With r²SCAN+D3(BJ), we obtain for the neutral Y self-interstitial in monoclinic YNbO$_4$ [P2/c, No. 13] (relative to the pure elements, supercell of 24 atoms) (remark: doubtful: it includes the strain energy of another functional's geometry) a formation energy E$_f$ of 3.07 eV.
Calculations on tetragonal HfZrO$_4$ (110) [I4$_1$/a, No. 88] (3.6 Å thin film) with DFT-LDA yield a CBM depth below vacuum of 2.89 eV.
Calculations on monoclinic SnGeO$_4$ (010) [P2$_1$/c, No. 14] (4.6 Å thin film) with DFT (PBEsol) yield an ionization potential of 8.19 eV.
Calculations on a neutral In vacancy (site 2 of 3) in In3GaAlN5 [R3m] (30-atom cell, from the pure elements) with DFT (PBE) yield a formation energy E$_f$ of 5.61 eV.
Measurements on MgSb2O6 (P42/mnm) find a volume of 10.97 Å³/atom (diffraction). Calculations on monoclinic MgSb$_2$O$_6$ [C2/m, No. 12] with PET-OMAD-S (machine-learned potential) yield a volume per atom of 12.5 Å³/atom.
With SevenNet-l3i5 (machine-learned potential), we obtain for monoclinic Mo$_2$Pt$_4$NiSi$_5$ [Pm, No. 6] a heat of formation of -0.51 eV/atom.
With r2SCAN meta-GGA, we obtain for a Hf atom occupying a W lattice site (next to 10 Si) in orthorhombic W$_3$MoGeSi$_7$ [Amm2, No. 38] (1/6 substitution) a density of states N(E) averaged over approximately E$_F$ ± 0.4 eV of 0.185 states/eV per atom.
In the lab, Ag (phase not stated) shows a work function of 4.6 eV (polycrystal, Richardson value with fitted prefactor, thermionic emission). Calculations on hcp Ag (10-10) (12.3 Å thin film) with DFT (PBE) yield a work function Φ of 4.40 eV.
With PW91, we obtain for orthorhombic Nb$_8$C$_3$N$_3$ [C222, No. 21] a density of states N(E) averaged over approximately E$_F$ ± 0.4 eV of 0.448 states/eV per atom.
With PET-MAD-S 1.6 (machine-learned potential), we obtain for a Pb atom occupying an Al lattice site (site 1 of 2) in monoclinic Al$_4$C$_3$ [C2/m, No. 12] (+1.2% biaxial strain in the (11-20) plane, 1/16 doping) a substitution energy of 4.73 eV.
Calculations on a neutral O vacancy (site 4 of 5) in rhombohedral MgZn$_4$O$_5$ [R3m, No. 160] (relative to the pure elements, supercell of 30 atoms) with PBE+rVV10L (remark: doubtful: it includes the strain energy of another functional's geometry) yield a formation energy E$_f$ of 3.83 eV.
With DFT-LDA, we obtain for the (110) surface of delta′-Ti2N [I41/amd] (7.3 Å film) (remark: doubtful: it includes the strain energy of another functional's geometry) a surface formation energy of 3.17 J m⁻².
Calculations on the (10-10) surface of Ni3C [R-3c] (3.9 Å film) with DFT (PBEsol) yield a work function Φ of 4.96 eV.
With DFT (PBE), we obtain for hexagonal AuCo$_2$Sn [P-6m2, No. 187] a density of states N(E) averaged over approximately E$_F$ ± 0.4 eV of 1.080 states/eV per atom, a spin polarization P close to the Fermi level of -56.83 % and a maximum local spin moment of 1.193 μB.
With DFT (PBE), we obtain for trigonal InGaSb$_2$ [P3m1, No. 156] a bulk modulus B of 39 GPa.
With DFT-LDA, we obtain for an atomically thin sheet of monoclinic NiPS$_3$ [C2/m, No. 12] (number of layers: 2) (remark: not the ground state) a density of states N(E) averaged over approximately E$_F$ ± 0.2 eV of 0.624 states/eV per atom and a maximum local spin moment of 0.002 μB.
With DFT-LDA, we obtain for cubic B$_4$SbP$_3$ [P-43m, No. 215] a volume per atom of 12.7 Å³/atom.
With HSE06@PBE, we obtain for the (110) surface of InAlSb2 [I-42d] (9.0 Å film) a calculated direct band gap of 1.713 eV.
Calculations on rhombohedral Pb$_4$SnTe$_5$ [R-3m, No. 166] with PET-MAD-S 1.6 (machine-learned potential) yield a volume per atom of 34.6 Å³/atom.
With DFT (PBEsol), we obtain for a neutral As vacancy (next to 3 Ga and 1 In) in trigonal InGa$_2$AlAs$_4$ [P3m1, No. 156] (cell size N$_{atoms}$ = 32) (remark: doubtful) a net spin magnetic moment per cell of 0.272 μB and a maximum local spin moment of 0.016 μB.
Calculations on an atomically thin sheet of BaCaBi$_2$S$_4$F$_2$ with DFT-LDA yield an ionization potential of 5.60 eV.
Calculations on the (100) surface of TiNiSi2 [Pmn21] (7.6 Å film) with PET-OMat-S (machine-learned potential) yield a surface formation energy of 1.40 J m⁻².
Calculations on a neutral O interstitial in tetragonal WGeSi [P4/nmm, No. 129] (cell size N$_{atoms}$ = 24) with r2SCAN meta-GGA yield a density of states N(E) averaged over approximately E$_F$ ± 0.4 eV of 0.293 states/eV per atom.
Calculations on a neutral Zn vacancy (site 1 of 4) in Mg3Zn4S6Se [P1] (28-atom cell) with DFT (PBEsol) yield an average outward displacement of the defect's nearest neighbors of -0.027 Å and a maximum change in position of a host atom of 0.115 Å.
With DFT-LDA, we obtain for a La atom occupying a Mg lattice site in trigonal MgZn$_3$O$_4$ [P3m1, No. 156] (1/4 substitution) a substitution energy of 0.39 eV.
With PET-OMat-S (machine-learned potential), we obtain for In substituting for Ti in BaSrTi2O6 [Amm2] (1 in 6) a substitution energy of 6.35 eV.
With DFT (PBEsol), we obtain for triclinic Sn$_4$P$_4$IBr$_3$ [P1, No. 1] a ΔH$_{mix}$ relative to SnPI (Cm) and SnPBr (Cm) of 2.294 meV atom⁻¹.
With r²SCAN+D3(BJ), we obtain for a neutral Se vacancy (site 1 of 2) in trigonal W$_2$SSe$_2$Te [P3m1, No. 156] (cell size N$_{atoms}$ = 24) an average outward displacement of the defect's nearest neighbors of -0.111 Å and a maximum change in position of a host atom of 0.140 Å.
With DFT-LDA, we obtain for a C atom occupying a N lattice site (site 2 of 3) in orthorhombic Sc$_3$AlN$_4$ [Pmmm, No. 47] (biaxial ε$_∥$ = +0.75% in (100) ({110} in cubic indices), 1/16 substitution) a calculated energy gap between occupied and unoccupied states of 0.000 eV.
With DFT (PBEsol), we obtain for trigonal InAuPdSn [P3m1, No. 156] a density of states N(E) averaged over approximately E$_F$ ± 0.2 eV of 0.506 states/eV per atom and an average electron speed at the Fermi level of 7.896 10⁵ m/s.
Calculations on a neutral As-on-In antisite defect (site 1 of 6) in trigonal In$_6$PAs$_3$Sb$_2$ [P3m1, No. 156] (cell size N$_{atoms}$ = 36) with DFT-LDA yield a density of states N(E) averaged over approximately E$_F$ ± 0.4 eV of 0.497 states/eV per atom.
Calculations on a (110)-oriented film of CsI (approximately 10 Å thick, with Rb on the outermost Cs sites) with DFT (PBE) yield an ionization potential of 5.06 eV.